DFT results

[derived from AFQMC on cohesion (with the RPA's size correction)] rutile GeO₂: correlation contribution to the cohesive energy = 2.23 eV per atom
[r²SCAN] Na₄ReN₃ (Cc): bulk modulus = 45 GPa
[r2SCAN+rVV10] Sr(H₂PO₂)₂ (C2/c): volume = 12 Å³/atom; vs observed: volume = 12.49 Å³/atom (293 K, diffraction)
[r2SCAN+rVV10] BiInTe (R-3m): volume = 36 Å³/atom
[r2SCAN+rVV10] Ga2Te5 (I4/m), (110) surface: surface energy = 0.3 J/m2
[r2SCAN+rVV10] MgHgGe2As4 (I-4): energy of formation = -0.2 eV/atom
[HSE06] Cd2Ga2Se5 (P21): computed band gap = 2.2 eV
[r²SCAN] V2Cr2C3 (Cmcm): density = 6.12 g/cm³, energy above competing phases = 81 meV/atom, cohesive energy = 5.86 eV/atom, states at Fermi level = 0.53 per eV per atom
[r2SCAN+rVV10] AlS (R3m): energy of formation = -1.0 eV/atom
[r2SCAN+rVV10] Ag₂CdGeTe₂Se₂ (C2): volume = 29 Å³/atom
[r2SCAN+rVV10] NaCaCl₃ (R3̄), (011̄2) surface: surface energy = 0.3 J/m2
[r²SCAN] YNiSi₃ (Cmmm): density = 4.74 g/cm³, energy above competing phases = -12 meV/atom, cohesive energy = 5.26 eV/atom, states at Fermi level = 0.25 per eV per atom